Computed values

According to PET-OMAD-S (machine-learned potential), Hf2Ru5N7 [C2/m] has a bulk modulus of 274 GPa.
At the r2SCAN level, TaC [No. 189] shows a bulk modulus of 273 GPa. In experiments on TaC (Fm-3m), the bulk modulus is 330 GPa (298 K, isothermal).
According to rev-vdW-DF2, MgZnCl4 [No. 115] has a bulk modulus of 18 GPa.
According to MACE-MPA-0 (machine-learned potential), L21 VMn2Al has a bulk modulus of 178 GPa.
According to MACE-MPA-0 (machine-learned potential), BiCu3S3 [R-3] has a bulk modulus of 49 GPa.
According to PBE, cubic BaZrO3 (R3m before relaxation) has a bulk modulus of 149 GPa.
According to PBEsol, wurtzite InAs [P63mc] has a bulk modulus of 57 GPa. Measurements on InAs (F-43m) find a bulk modulus of 57.9 GPa (from measured elastic constants).
At the optB88-vdW level, B1 ZnS shows a bulk modulus of 88 GPa. Experimentally, it has a bulk modulus of 103.6 GPa (6-coordinate, high-pressure phase).
According to PBEsol, Sn3Ge3N8 [Imm2] has a bulk modulus of 196 GPa.
At the PET-OMAD-S (machine-learned potential) level, SnGe [No. 156] shows a bulk modulus of 49 GPa.
At the PET-OMat-S (machine-learned potential) level, Sn2GeSeTe2 [P-3m1] shows a bulk modulus of 43 GPa.
At the PET-OMAD-S (machine-learned potential) level, Li2BiNbO6 [No. 148] shows a bulk modulus of 119 GPa.
According to PET-OMat-S (machine-learned potential), Al2PAs [Cm] has a bulk modulus of 74 GPa.
At the PET-MAD-S 1.6 (machine-learned potential) level, Hf3NbTi2C6 [C2/m] shows a bulk modulus of 233 GPa.
At the WC level, Zn2SeTe [No. 160] shows a bulk modulus of 57 GPa.
At the PET-OMat-S (machine-learned potential) level, FeNi3GaAl3 [No. 99] shows a bulk modulus of 160 GPa.
At the MACE-MPA-0 (machine-learned potential) level, Na2MnCoAs2 [No. 115] shows a bulk modulus of 31 GPa.
According to PET-OMAD-S (machine-learned potential), V2O3 [R-3m] has a bulk modulus of 80 GPa. In experiments on V2O3 (α-Al2O3 type (trigonal), R-3c), the bulk modulus is 165.79 GPa (single crystal, 273 K, isothermal, Hill average, ultrasonic pulse).
At the SCAN level, Ag [Im-3m] shows a bulk modulus of 119 GPa. When Ag (fcc, Fm-3m) is measured, the bulk modulus is 101 GPa (298 K).
At the MACE-MPA-0 (machine-learned potential) level, KBiO3 [No. 221] (at the lattice parameters of KNbO3) shows a bulk modulus of 203 GPa.
According to MACE-MPA-0 (machine-learned potential), NbTiCN [No. 156] has a bulk modulus of 291 GPa.
According to PET-OMat-S (machine-learned potential), ScInAlN3 [No. 156] has a bulk modulus of 192 GPa.
At the LDA level, MoTaS4 [No. 187] shows a bulk modulus of 68 GPa.
According to MACE-MPA-0 (machine-learned potential), Co2PtNi [Cmmm] has a bulk modulus of 221 GPa.
At the PBE+D3(BJ) level, Se [P3121] shows a bulk modulus of 28 GPa. As measured, it has a bulk modulus of 9.1 GPa (hexagonal, 298 K).
According to PBE+D3(BJ), SnPtSe4 [No. 164] (at the lattice parameters of SnPtS4) has a bulk modulus of 87 GPa.
According to PET-OMat-S (machine-learned potential), rock-salt ScN [Fm-3m] has a bulk modulus of 196 GPa. Experimentally, it has a bulk modulus of 221 GPa (powder, synchrotron XRD in a diamond anvil cell to 53.9 GPa).
At the PBEsol level, GaAl7P8 [No. 6] shows a bulk modulus of 87 GPa.
According to PET-OMat-S (machine-learned potential), PdCoB2 [No. 31] has a bulk modulus of 236 GPa.
According to PBEsol, TaNbBi2 [No. 44] has a bulk modulus of 125 GPa.
At the RPBE level, CdAg [Pm-3m] shows a bulk modulus of 60 GPa.
At the MACE-MPA-0 (machine-learned potential) level, CdMn2ZnS4 [No. 6] (remark: not the ground state) shows a bulk modulus of 50 GPa.